Calculated properties

BaPd(PO4)2 (space group C2/m), at 300 K | r2SCAN | phonon frequency below which 50% of the heat is carried: 73 1/cm
sodium hafnium fluoride (Na5Hf2F13) (space group C2/m, #12), niobium atom occupying a hafnium lattice site, in the growth that favours it most | r2SCAN with HSE06 band edges | formation energy at the VBM for charge state +1: -5.45 eV | formation energy at the VBM for charge state 0: 0.05 eV | formation energy at the VBM for charge state -1: 7.17 eV
BiSb3Te6 (space group R3m) | r2SCAN + SOC (remark: The undoped crystal's own electrons and holes change the coefficient by 10 μV/K or more up to 10¹⁹ per cm³ at 300 K, up to 10¹⁹ at 600 K and up to 10²⁰ at 900 K, and the second set's often at heavier doping and lower temperature too. Those values hang on the gap, and on giving electrons and holes the same relaxation time. r2SCAN usually makes a gap too narrow. HSE06 gives these bands a gap of 0.13 eV) | thermopower of the undoped material at 300 K assuming DOS-proportional scattering: 16 μV K⁻¹
Ta2RuPt (space group C2/m) | r2SCAN | ruthenium electric field gradient (EFG) asymmetry parameter: 0.20
Au3SbS3 (space group R3c, #161) | r2SCAN | gold electric field gradient (Vzz): -48.0 ×10²¹ V/m² | gold electric field gradient (EFG) asymmetry parameter: 0.24 | Au quadrupolar coupling magnitude: 635 MHz | highest NQR transition frequency for Au: 320 MHz
hexagonal GST147 | r2SCAN + SOC (remark: The undoped crystal's own electrons and holes change the coefficient by 10 μV/K or more up to 10¹⁸ per cm³ at 300 K, up to 10¹⁹ at 600 K and up to 10²⁰ at 900 K, and the second set's often at heavier doping and lower temperature too. Those values hang on the gap, and on giving electrons and holes the same relaxation time. r2SCAN usually makes a gap too narrow. HSE06 gives these bands a gap of 0.10 eV) | undoped electrical conductivity over relaxation time along the a axis at 900 K: 5.3 ×10¹⁸ per Ω m s | undoped electrical conductivity over relaxation time along the c axis at 600 K: 0.40 ×10¹⁸ per Ω m s
Ag3IrCl8 (space group C222), 193Ir Mössbauer spectrum | r2SCAN+rVV10 | Ir Mössbauer ΔEQ: -1.00 mm/s | iridium electric field gradient (Vzz): -6.47 ×10²¹ V/m² | iridium electric field gradient (EFG) asymmetry parameter: 0.02
Ba-Pd-Au-Ga compound Ba2Pd4AuGa3 (space group P-4m2, #115), 197Au Mössbauer parameters | r2SCAN | Au Mössbauer ΔEQ: 0.84 mm/s | gold electric field gradient (Vzz): 7.95 ×10²¹ V/m² | gold electric field gradient (EFG) asymmetry parameter: 0.00
PbSe(110) (Fm-3m) on top of Ba4Ta2O9(0001) (P63/m) | r2SCAN+rVV10 with HSE06 band edges (remark: this method missed its lab check) | ΔEc (PbSe relative to Ba4Ta2O9): -2.82 eV
thallium iron gold chloride (TlFe2AuCl8) (space group P-1, #2) | r2SCAN+U+rVV10 | mh* (20° from b*): 7.7 m_e | hole effective mass along a direction 8° from [101]: 14 m_e | hole effective mass along a direction 25° from [10−1]: 28 m_e
I4/mmm ZrAl3(101) on Ia-3d Y3Al5O12(110) | r2SCAN+rVV10 | interfacial dipole shift: 1.99 eV
sodium copper mercury fluoride (NaCu2HgF8) (space group I422, #97) | HSE06 | theoretical Eg: 0.24 eV
ilmenite-type magnesium metastannate (space group R-3, #148), manganese atom occupying a tin lattice site | r2SCAN with HSE06 band edges | (+2/+1) double donor level above the valence band: 0.40 eV
CuYBaTe2S (space group Cmcm, #63) | r2SCAN + SOC (remark: The undoped crystal's own electrons and holes change the coefficient by 10 μV/K or more up to 10¹⁹ per cm³ at 900 K, and the second set's often at heavier doping and lower temperature too. Those values hang on the gap, and on giving electrons and holes the same relaxation time. r2SCAN usually makes a gap too narrow. HSE06 gives these bands a gap of 1.06 eV) | ni at 300 K: 1.7e+13 per cm³
barium zirconium vanadium sulfide (Ba2ZrVS6) (space group Fm-3m, #225) | r2SCAN | sulfur electric field gradient (Vzz): 3.52 ×10²¹ V/m² | sulfur electric field gradient (EFG) asymmetry parameter: 0.32 | S quadrupolar coupling magnitude: 5.90 MHz | highest NQR transition frequency for S: 3.00 MHz
hexagonal antiperovskite BiBa3N, electrons as charge carriers | HSE06 + SOC | absolute Seebeck coefficient S(T = 600 K) at doping level N = 1e+18 cm⁻³: -565 μV K⁻¹ | absolute Seebeck coefficient S(T = 600 K) at doping level N = 1e+19 cm⁻³: -371 μV K⁻¹ | absolute Seebeck coefficient S(T = 600 K) at doping level N = 1e+20 cm⁻³: -199 μV K⁻¹ | absolute Seebeck coefficient S(T = 600 K) at doping level N = 1e+21 cm⁻³: -97 μV K⁻¹
gallium aluminum oxide (GaAl3O6) (space group P-1, #2), neutral vacancy on the gallium sublattice, Ga-rich | r2SCAN (remark: ends as Al on Ga's site, 3.5 Å from a vacancy of Al) | defect formation enthalpy ΔHf: 9.70 eV
potassium chromium selenide (KCrSe2) (space group R-3m, #166) | r2SCAN + SOC | orbital moment μL of Se for spins parallel to the c axis: 0.006 μB | orbital moment μL of Se for spins parallel to the a axis: 0.005 μB
lanthanum rhodium iridium arsenide (La2Rh3IrAs4) (space group P-4m2, #115) | r2SCAN | Ir quadrupolar coupling magnitude: 314 MHz | highest NQR transition frequency for Ir: 157 MHz
TaP(001) (I41md)/LaSn3(100) (Pm-3m) junction | r2SCAN+rVV10 (remark: the work of separation and contact potential missed their lab checks) | interface separation energy: 1.79 J m⁻²
barium strontium zirconium oxide (BaSrZrO4) (space group I4mm, #107) | r2SCAN | m*_pol (electron): 2.4 m_e
La5Si2Bi2 (space group Cmce, #64) | r2SCAN | magnetic Curie temperature: 142 K | mean-field ordering temperature: 233 K | asymptotic Curie temperature: 233 K | total magnon bandwidth W_mag: 101 meV | spin-wave stiffness: 194 meV Å² | exchange stiffness: 0.63 pJ/m
Sr-Ni-Pd compound Sr8NiPd2 (space group C2/m, #12) | r2SCAN+rVV10 | nickel electric field gradient (Vzz): 1.62 ×10²¹ V/m² | nickel electric field gradient (EFG) asymmetry parameter: 0.87 | Ni quadrupolar coupling magnitude: 6.33 MHz | highest NQR transition frequency for Ni: 3.54 MHz | palladium electric field gradient (Vzz): 6.37 ×10²¹ V/m² | palladium electric field gradient (EFG) asymmetry parameter: 0.51
potassium lithium iridium hydride (K2LiIrH6) (space group P-3m1, #164), 193Ir Mössbauer parameters | r2SCAN | Ir Mössbauer ΔEQ: 0.12 mm/s | iridium electric field gradient (Vzz): 0.79 ×10²¹ V/m² | iridium electric field gradient (EFG) asymmetry parameter: 0.00
Y-Fe-Ni compound Y2FeNi (space group Amm2, #38) | r2SCAN + SOC | orbital moment μL of Fe for spins parallel to the c axis: 0.051 μB | μ_orb of Fe (spins ∥ b): 0.046 μB
CuP2 (space group P21/c), on the r2SCAN structure | G0W0@r2SCAN | theoretical Eg: 1.44 eV [measured: band gap = 1.51 eV (optical absorption edge at room temperature)]
rubidium cobalt palladium oxide (Rb2CoPdO4) (space group Amm2, #38) | r2SCAN + SOC | magnetocrystalline anisotropy energy per unit volume: 0.20 MJ/m³ | magnetocrystalline energy: 0.20 meV per magnetic atom
La5Si2P2 (space group Cmce, #64) | r2SCAN | magnetic Curie temperature: 9.7 K | mean-field ordering temperature: 16 K | asymptotic Curie temperature: 16 K | total magnon bandwidth W_mag: 25 meV
gallium aluminum nitride (Ga3AlN4) (space group Cm, #8), gallium interstitial | r2SCAN with HSE06 band edges | zero-phonon energy for hole capture at a centre of charge +1: 2.37 eV | relaxation energy E_rel (hole capture, initial charge +1): 0.71 eV | mean phonon energy ħω for hole capture at q = +1: 71 meV | Huang–Rhys factor S (lower bound, hole capture, q = +1): 9.9 | classical barrier for nonradiative hole capture in charge state +1: 0.98 eV | luminescence band maximum for radiative capture of a hole by the defect with charge +1: 1.66 eV
strontium hexahydroxozincate (space group P21/c, #14), hole carriers | HSE06 + SOC | maximum power factor per unit relaxation time (PF/τ) at 600 K: 10 ×10¹⁰ W/(m K² s) | maximum power factor per unit relaxation time (PF/τ) at 900 K: 8.8 ×10¹⁰ W/(m K² s)
SiO2 glass, nickel atom occupying a silicon site, mean over sites | r2SCAN (remark: the same calculation in HSE06 failed its lab check; a learned potential made the glass) | (+1/0) donor level above the valence band: -0.02 eV
Cu4Au4Sn (space group I4/m), 197Au Mössbauer spectrum | r2SCAN | Au Mössbauer ΔEQ: -0.71 mm/s | gold electric field gradient (Vzz): -5.88 ×10²¹ V/m² | gold electric field gradient (EFG) asymmetry parameter: 0.96